hexagonal diamond Sn (P63/mmc), (0001) surface, 15.2 Å film, hydrogen-capped / PBEsol / calculated band gap: 0.0 eV [experimental value: bulk Sn (α (gray tin)): band gap 0.0 eV]
InAlPAs (R3m), (11-20) slab, slab thickness = 4.1 Å / RPBE / calculated band gap: 2.0 eV
GeSiO4 (P21/c), (010) slab, slab thickness = 4.3 Å / PBEsol / calculated band gap: 3.2 eV
InGaP2 (P3m1), (11-20) slab, slab thickness = 8.1 Å / HSE06@PBE / calculated band gap: 2.3 eV [experimental value: bulk InGaP2 (phase not stated): band gap 1.86 eV (lattice-matched to GaAs; varies with ordering)]
Sr2TiSnO6 (I4/m), (100) slab, slab thickness = 11.2 Å / WC / calculated band gap: 2.7 eV
Hg4ZnSe5 (R3m), (11-20) surface, 8.5 Å film / r²SCAN+D3(BJ) / calculated band gap: 1.0 eV
BiSbGa2Te6 (Pm), 2D slab, 1-layer slab / r²SCAN / calculated band gap: 0.4 eV
HfSiC2 (P63mc), (11-20) slab, slab thickness = 8.4 Å / HSE06@PBE / calculated band gap: 1.3 eV
α-quartz SiO2 (P3221), (0001) surface, 12.7 Å film / PBE+D3(BJ) / calculated band gap: 4.0 eV [experimental value: bulk SiO2 (quartz, P3121): band gap 9.0 eV (approximate)]
Ba2SrHf3O9 (Cmmm) / PBEsol / calculated band gap: 3.6 eV
magnesium silicon nitride (R3m), (11-20) slab, slab thickness = 7.7 Å / HSE06@PBE / calculated band gap: 2.8 eV [experimental value: bulk MgSiN2 (Pna21): band gap 5.6 eV (X-ray emission and absorption)]
Sb2SeTe2 (R3m) / r²SCAN+D4 / calculated band gap: 0.5 eV [experimental value: Sb2SeTe2 (alloy, R-3m): band gap 0.38 eV (4.2 K, infrared transmission)]
Ga2AlN3 (P3m1), (11-20) slab, slab thickness = 9.5 Å / RPBE / calculated band gap: 1.8 eV [experimental value: Ga2AlN3 (alloy, P63mc): band gap 4.09 eV (film, photoluminescence peak)]
InAlN2 (R-3m), (11-20) slab, slab thickness = 7.7 Å / HSEsol (remark: doubtful: the step to a band edge, which was taken from another method's bands, may not hold here) / calculated band gap: 0.0 eV [experimental value: Al0.5In0.5N (alloy, wurtzite, P63mc): optical gap 2.56 eV (film, sputtered on sapphire, degenerate n-type 10^20-10^21 cm-3, Burstein-Moss shifted)]
ZrTi3Se8, 2D slab / HSE06 (remark: doubtful: the step to a band edge, which was taken from another method's bands, may not hold here) / calculated band gap: 0.0 eV
MgCdSe2O8 (C2/m) / HSE06 / calculated band gap: 4.2 eV
lanthanum lutetium oxide (P3m1), (11-20) slab, slab thickness = 3.8 Å / revPBE / calculated band gap: 3.4 eV [experimental value: LaLuO3 (Pnma): optical gap 5.6 eV (at an unstated temperature, on a single crystal)]
Ag2IBr (P4/nmm), (100) surface, 4.3 Å film / HSE06@PBE / calculated band gap: 3.1 eV
zinc-blende TlBi / rVV10 / calculated band gap: 0.0 eV
WMoTe4, 2D slab / WC / calculated band gap: 0.0 eV
tungsten disilicide, (001) slab, ca. 12 Å thick, outermost silicon exchanged for arsenic / PW91 / calculated band gap: 0.0 eV
InGaSeTe (R3m), 2D slab, 1-layer slab / HSE06@PBE / calculated band gap: 2.4 eV
Ru5Si3 (Pbam), (100) slab, slab thickness = 7.8 Å / BLYP / calculated band gap: 0.0 eV
K2CuAs (Cmcm), (010) slab, slab thickness = 11.4 Å / PBE / calculated band gap: 0.0 eV